| crystal | symmetry | functional | average volume per atom [Å3/atom] | observed |
|---|---|---|---|---|
| CsAgInF₆ | #74 | DFT (r2SCAN) | 19 | - |
| Tl₂Zn₂PuTe₄ | #12 | r²SCAN+rVV10 | 31 | - |
| SrMgAu₂Ge₂ | #164 | DFT (r2SCAN) | 21 | - |
| LaCu₂Zn₂ | #139 | DFT (r2SCAN) | 18 | - |
| TaFe₆P₄ | #187 | DFT (r2SCAN) | 12 | - |
| Na₂SnSe₃ | #12 | r²SCAN+rVV10 | 24 | - |
| Ca₆Au₂Ga | #69 | DFT (r2SCAN) | 30 | - |
| TiPd₅Ge | #123 | DFT (r2SCAN) | 15 | - |
| CaZnSi | #62 | DFT (r2SCAN) | 20 | - |
| C₈H₈ClCuN₂ | #2 | r²SCAN+rVV10 | 11 | volume = 11.36 Å³/atom (295 K, diffraction) |
| ZrTi2Ni2Pd2As4 | Pm | DFT (r2SCAN) | 16 | - |
| Zr₆Bi₂As | #189 | DFT (r2SCAN) | 23 | - |
| NiAuBi3 | C2/m | DFT (r2SCAN) | 24 | - |
| ZrTa₅Ru₆ | #10 | DFT (r2SCAN) | 16 | - |
| RbErBeF6 | P21/m | DFT (r2SCAN) | 13 | - |
| Mg4Ag3 | I4/mmm | DFT (r2SCAN) | 19 | - |
| SrZn₂Sb₂ | #62 | r²SCAN+rVV10 | 26 | SrZn2Sb2 (P-3m1): volume = 27.06 Å³/atom (diffraction) |
| Y₂Ni₂Ga₃ | #12 | DFT (r2SCAN) | 17 | - |
| KCuPdF6 | P2 | DFT (r2SCAN) | 16 | - |
| KCa2Br5 | Immm | r²SCAN+rVV10 | 31 | - |
| LaSc₅Ir₄ | #123 | DFT (r2SCAN) | 19 | - |
| La3Ni4P4 | Immm | DFT (r2SCAN) | 17 | - |
| Na2TlGaBr4 | P2/m | r²SCAN+rVV10 | 29 | - |
| Th2Ni17-type Yb₂Co₁₇ | - | DFT (r2SCAN) | 12 | - |